First-principles data

| compound | space group | case | method | remark | result | measured |
|---|---|---|---|---|---|---|
| rutile TiO2 with 1 Dy for Ti and 1 F for O in 16 formula units | - | lowest arrangement found, stress-free, space group Cm, the ideal rutile cell's axes a ≤ b | DFT (PBEsol) | not checked against measurements; the rutile cell can't hold a distortion that may lower it | lattice constant a 4.627 Å; lattice constant b 4.628 Å; lattice constant c 2.987 Å; volume per formula unit 31.97 Å³; largest deviation of a cell angle from 90° 1.3 degrees | - |
| HfB₂ | P6/mmm, No. 191 | isostructural with AlB₂ | RPBE | - | lattice constant a 3.163 Å; lattice constant c 3.513 Å | a = 3.133, c = 3.463 Å (polycrystal, 91.4% dense, X-ray diffraction) |